r²SCAN with independent particles and HSE06's gap, at long wavelengths run on Zn2TaN3 (space group Cmc2_1), gap: HSE06, wavelength: 589, thickness: 500 finished: index of refraction n(λ → ∞) at the independent-particle level = 2.43, static birefringence Δn (IPA) = 0.072
r2SCAN run on hP16-WB3 (space group P63/mmc) finished: ΔEf = -0.30 eV per atom
r²SCAN+rVV10 run on Cd3Zn2TeSe4 (space group Imm2) finished: aa component of the lattice thermal conductivity tensor at 300 K (BTE with r2SCAN force constants) = 3.50 W m⁻¹ K⁻¹, component of the lattice thermal conductivity tensor along b at 300 K (DFT-r2SCAN, BTE) = 2.60 W m⁻¹ K⁻¹, κL along c at 300 K (r2SCAN-BTE) = 2.82 W m⁻¹ K⁻¹, r2SCAN BTE mean free path Λ50 at 50% thermal conductivity accumulation at 300 K = 87.8 nm, isotopically pure average lattice thermal conductivity at 300 K (r2SCAN, BTE) = 3.01 W m⁻¹ K⁻¹, fractional four-phonon contribution to the inverse lifetime of heat-carrying phonons at 300 K from Boltzmann transport theory at the r2SCAN level = 19.3 %
Eliashberg theory (on r²SCAN's linear response, with PBEsol's spin-orbit correction) run on Pt2S3 (space group R-3m) finished: electron–phonon coupling constant times mean square phonon energy = 179 meV², r2SCAN logarithmically averaged phonon energy ħω_log, with the spin-orbit coupling correction if any = 14.3 meV
Boltzmann equation in r²SCAN run on Pb4HfTi3O12 (space group I4mm) finished: κL,max/κL,min at 300 K (r2SCAN, BTE) = 1.51, 300 K lattice thermal conductivity (LTC) in the lowest-κ direction from r2SCAN Boltzmann transport calculations = 1.52 W m⁻¹ K⁻¹, mean relative spectral width of the phonon modes at 300 K from Boltzmann transport theory at the r²SCAN level = 5.30 %, average κL (r2SCAN, 300 K) = 2.04 W m⁻¹ K⁻¹
r2SCAN run on Y3Ni6Ga2 (space group Im-3m) finished: V/N = 15.8 Å^3/atom
r²SCAN+U run on Mn3Fe4(PO4)6 (space group P-1) finished: V/N = 11.4 Å^3/atom
HSE06 run on Ag2InAlSe4 (space group I-4) finished: calculated bandgap energy = 1.58 eV
the bands' velocities (r²SCAN, with PBEsol's spin-orbit correction) run on Sc2ZrOs2Cd (space group P4/mmm) finished: bare plasma frequency from the r2SCAN functional, after any correction for spin-orbit effects = 3.74 eV
r2SCAN run on LaHfRh (space group P4/nmm) finished: V/N = 24.3 Å^3/atom
r2SCAN run on zircon-type LuVO4 finished: calculated minimum direct band gap = 3.32 eV [experimental value: band gap = 3.8 eV (single crystal)]
r²SCAN, intrinsic part, bands filled at 300 K run on Y4BiS2 (space group Cmcm) finished: σSH (r2SCAN, spin ∥ spin current) = 120 ħ/e S/cm, spin-Hall conductivity (SHC) at the r²SCAN level = -109 ħ/e S/cm
r²SCAN+rVV10 run on MgBeSn2Sb4 (space group I-4) finished: ΔEf = -0.09 eV per atom
the Boltzmann equation for a metal (on r²SCAN's electron-phonon coupling, with PBEsol's spin-orbit correction) run on Ti5Sn3 (space group P6_3/mcm) finished: electron mean free path λ at 300 K (r2SCAN, with any SOC correction) = 2.9 nm, phonon contribution to the electrical resistivity at 300 K at the r2SCAN level, with any spin-orbit coupling (SOC) correction included = 95.25 μΩ cm, 300 K resistivity of 8-nm-wide square nanowires from r2SCAN, corrected for spin-orbit interaction where applicable = 66.3 μΩ cm, τ_Drude (300 K, r2SCAN, SOC-corrected where applicable) = 12.0 fs, resistivity anisotropy ρ_max/ρ_min (r2SCAN, with any spin-orbit correction) = 2.56, phonon-limited resistivity at 300 K along the most conductive direction (r2SCAN, with any spin-orbit correction) = 56.59 μΩ cm
r²SCAN, from the optical spectrum run on Hf4ZrC4 (space group P-1) finished: Drude plasma energy ħω_p = 2.59 eV
LDA run on epsilon-FeSi (space group P213) finished: bulk elastic modulus = 251 GPa [experimental value: bulk modulus = 176 GPa (B20, single crystal, single-crystal X-ray diffraction)]
r2SCAN run on Zn3BeSe4 (space group P-43m) finished: ⟨ħω_LO⟩ = 35 meV, clamped-ion dielectric constant ε∞ for polaron modeling = 6.17, static dielectric constant used in the polaron calculation = 9.0
r²SCAN, from the optical spectrum run on Fe8Ir (space group I4/mmm) finished: Drude plasma energy ħω_p = 5.29 eV
r²SCAN+D4 with independent particles and HSE06's gap, where absorption reaches 1 per μm run on YSb3Te6 (space group P2_1/m) (remark: by direct transitions alone, 0.22 eV above the indirect gap) finished: photon energy at which the absorption coefficient reaches 1 μm⁻¹ = 0.92 eV
r2SCAN run on Hf2Pd3Zn (space group P-3m1) finished: V/N = 16.9 Å^3/atom
r²SCAN+U run on monoclinic Gd2Mo3O12 finished: V/N = 13.8 Å^3/atom [experimental value: volume = 13.74 Å³/atom (300 K, diffraction)]
r²SCAN+U run on V3MoO6 (space group R3) finished: largest d33 over all crystal orientations = 2.4 pC/N, maximum longitudinal piezoelectric stress coefficient = 0.60 C/m², largest thin-film transverse piezoelectric coefficient e31,f = 1.23 C/m², hydrostatic piezoelectric coefficient dh = 2.3 pC/N, lowest principal piezoelectric d coefficient (E ∥ polar axis) = 0.5 pC/N, highest piezoelectric charge constant in shear = 17.4 pC/N
isotropic Eliashberg theory in r²SCAN run on Ti2ZnC MAX phase finished: isotropic Eliashberg Tc = 0.4 K
r²SCAN+rVV10 run on CuGaBr4 (space group P-42c) finished: V/N = 27.9 Å^3/atom